First-principles data

Formula & Space group & System & expt. & Method & Remark & Result \\
\hline
YbNaP₂S₆ & P1̄ & - & - & r²SCAN+rVV10 & - & net magnetic moment μ 0.10 μB/atom \\
Cs₂Ba₃P₄O₁₄ & P2₁2₁2₁ & using the r²SCAN-relaxed structure & - & r²SCAN0 & - & computed Eg^dir 7.66 eV \\
α-NiS & - & - & bulk modulus = 156 GPa (NiAs type, isothermal, powder XRD) & LAK & - & incompressibility 97 GPa \\
W10O29 & P2/m & - & volume = 13.67 Å³/atom (diffraction) & B3LYP & - & cell volume per atom 14.0 Å3/atom \\
FeOCl & Pmmn & - & - & r²SCAN+U+rVV10 & - & modulus of elasticity in shear (isotropic) 28.5 GPa; orientation-averaged Young's modulus 70.3 GPa; isotropic Poisson's ratio 0.234; single-crystal elastic constant C11 159 GPa; single-crystal elastic constant C12 54.5 GPa; single-crystal elastic constant C13 15.1 GPa \\
PbF2 & Fm-3m & - & C44 = 24.54 GPa (cubic, single crystal, 300 K) & PBE0 & - & single-crystal elastic constant C33 110 GPa; single-crystal elastic constant C44 22.9 GPa; single-crystal elastic constant C66 22.9 GPa \\
ZrSiO4 & I41/amd & - & volume = 10.93 Å³/atom (diffraction) & r²SCAN0 & - & cell volume per atom 10.8 Å3/atom \\
hcp Hf & P6₃/mmc & - & longitudinal speed of sound = 3840 m/s, or 3.84 km/s (polycrystal) & r²SCAN & - & vL 3.84 km s⁻¹ \\
orthorhombic FeLaO₃ & Pnma & - & a = 5.555, b = 5.56, c = 7.851 Å (orthorhombic perovskite, 300 K, Pbnm setting, powder XRD, on the paper's own axes) & r²SCAN+rVV10 & - & a-axis length 5.552 Å; b-axis length 7.826 Å; unit cell dimension c 5.534 Å \\
TiNiSb & F-43m & - & - & r²SCAN0 & - & computed band-gap energy 0.00 eV \\
Ca₂N & R3̄m & - & - & PBE0 & - & single-crystal elastic constant C33 57.3 GPa; single-crystal elastic constant C44 3.1 GPa; single-crystal elastic constant C66 38.6 GPa \\
Pb3Bi2S6 & Cmcm & - & - & vdW-DF3-opt2 & - & modulus of elasticity in shear (isotropic) 18.4 GPa; orientation-averaged Young's modulus 49.6 GPa; isotropic Poisson's ratio 0.347; single-crystal elastic constant C11 95.3 GPa; single-crystal elastic constant C12 42.0 GPa; single-crystal elastic constant C13 32.5 GPa \\
Al₂Co₃Si₃O₁₂ garnet & - & - & - & r²SCAN+D4 & - & Co spin moment 2.63 Bohr magnetons \\
C15 CaAl2 & Fd-3m & - & volume = 21.49 Å³/atom (diffraction) & AM05 & - & cell volume per atom 20.8 Å3/atom \\
Ag₅IO₆ & R3̄c & - & volume = 13.63 Å³/atom (diffraction) & r²SCAN & - & cell volume per atom 13.6 Å3/atom \\
AuCu3-type Al₃U & - & - & volume = 19.23 Å³/atom (diffraction) & revTPSS & - & cell volume per atom 19.0 Å3/atom \\
Nb₂Sr₂O₇ & Cmc2₁ & - & refractive index = 2.17 (at 589 nm, greatest principal value) & PBE0 & of the electrons alone, at long wavelengths & n 2.01; optical anisotropy Δn 0.100 \\
full-Heusler Pd₂LiGe & - & - & Debye temperature = 244 K (from the heat capacity's T³ term, on a polycrystal) & vdW-DF2 & - & vL 3.67 km s⁻¹; S-wave velocity VS 1.44 km s⁻¹; Debye temperature 178 K \\
CaC2-type LuC2 & I4/mmm & - & - & GGA-PBE & - & cell volume per atom 12.9 Å3/atom \\
α-SnS & Pnma & - & SnS (Pnma): refractive index = 3.6 (single crystal, doped, infrared reflectivity) & RPBE & of the electrons alone, at long wavelengths & n 3.01; optical anisotropy Δn 0.274 \\
Cu₂Sc & I4/mmm & - & - & RPBE & - & a-axis length 3.348 Å; unit cell dimension c 8.472 Å \\
marcasite-type OsSb₂ & - & - & formation enthalpy = -22.2 kJ/mol, or -0.0767 eV/atom (powder, high-temperature direct synthesis calorimetry) & SCAN & - & formation energy -0.04 eV per atom \\
pyrochlore Zr₂La₂O₇ & - & - & - & HSE & - & computed band-gap energy 5.65 eV \\
orthorhombic ZnSiN₂ & - & using the r²SCAN-relaxed structure & - & G0W0@HSE06 & - & computed band-gap energy 5.56 eV \\
LaCuOSe & P4/nmm & - & - & GGA-PBEsol & - & formation energy -2.05 eV per atom \\
AlRe₂ & I4/mmm & - & a = 2.98, c = 9.58 Å (powder) & r²SCAN+D3 & - & a-axis length 2.975 Å; unit cell dimension c 9.518 Å \\
AlH₃ & R3̄c & - & formation enthalpy = -2.7 kcal/mol (298 K) & r²SCAN+D3 & - & formation energy -0.08 eV per atom \\
rock-salt MnO & Fm3̄m & - & - & revPBE & - & computed Eg^dir 1.51 eV \\
PbFeO₄B & Pnma & - & volume = 12.39 Å³/atom (293 K, diffraction) & vdW-DF2 & - & cell volume per atom 13.2 Å3/atom \\
senarmontite (Sb₂O₃) & - & - & formation enthalpy = -344.3 kcal/mol for Sb4O6 (senarmontite, 298 K) & HSEsol & - & formation energy -1.33 eV per atom \\
karrooite (MgTi2O5) & Cmcm & - & - & BEEF-vdW & - & single-crystal elastic constant C33 234 GPa; single-crystal elastic constant C44 73.0 GPa; single-crystal elastic constant C66 52.6 GPa \\
rock-salt CsH & Fm-3m & - & band gap = 4.4 eV (at zero pressure) & PBE0 & - & computed Eg^dir 3.97 eV \\